TaNO (space group I41md) by MS0 => V/N 13.1 Å^3/atom; vs experimental value: TaNO (P21/c): volume 10.66 Å³/atom (diffraction)